LaRh$_{6}$Ge$_{4}$ (lanthanum rhodium germanide) (space group P$\bar{6}$m2, #187)
functional: r²SCAN
mean atomic volume: 15.8 A^3/atom

Cs$_{3}$NiS$_{3}$ (cesium nickel sulfide) (space group C2/m, #12)
functional: r²SCAN
enthalpy of formation: -1.02 eV/atom

V$_{2}$CdO$_{5}$Cl$_{2}$ (space group C2/m, #12)
functional: r²SCAN+rVV10
enthalpy of formation: -2.14 eV/atom

K$_{2}$CoI$_{4}$ (potassium cobalt iodide) (space group P2$_{1}$/m, #11)
functional: r²SCAN
calculated energy band gap: 1.84 eV

LuAc$_{2}$ScO$_{6}$ (lutetium actinium scandium oxide) (space group P2$_{1}$/c, #14)
functional: HSE06
net spin moment: 0.00 Bohr magnetons per atom

GdBiF6 (space group Amm2)
functional: r²SCAN
mean atomic volume: 13.0 A^3/atom

PaPtP (protactinium platinum phosphide) (space group P$\bar{6}$m2, #187)
functional: r²SCAN
calculated energy band gap: 0.00 eV

intermetallic LiBaPdAl (space group P4/nmm, #129)
functional: PBE
mean atomic volume: 28.6 A^3/atom

Mg7Zr2S11 (space group C2/m)
functional: r²SCAN+rVV10
density ρ: 3.04 g cm⁻³
E$_{hull}$ (compound itself excluded from the hull): 42 meV atom⁻¹
E$_{coh}$: 4.61 eV/atom

1T-LiTiS2 (space group P-3m1)
functional: PBE
mean atomic volume: 15.9 A^3/atom
experimental value: volume = 16.03 Å³/atom (diffraction)

Ac$_{2}$HfTiO$_{6}$ (actinium hafnium titanium oxide) (space group P2$_{1}$/c, #14)
functional: r²SCAN
enthalpy of formation: -3.51 eV/atom

V2(PO4)F (space group I41/amd)
functional: r²SCAN
calculated minimum vertical gap between the valence and conduction bands: 2.36 eV

K2LiAlH6 (space group R-3m)
functional: r²SCAN
density ρ: 1.62 g cm⁻³
E$_{coh}$: 2.46 eV/atom
experimental value: density = 1.571 g/cm³

ScPd2Ge (space group Pnma)
functional: r²SCAN
mean atomic volume: 16.8 A^3/atom

Mn$_{2}$Ni$_{6}$H (manganese nickel hydride) (space group Fm$\bar{3}$m, #225)
functional: r²SCAN
enthalpy of formation: -0.18 eV/atom

cesium trichlorogermanate (space group Pm, #6)
functional: HSEsol
net spin moment: 0.00 Bohr magnetons per atom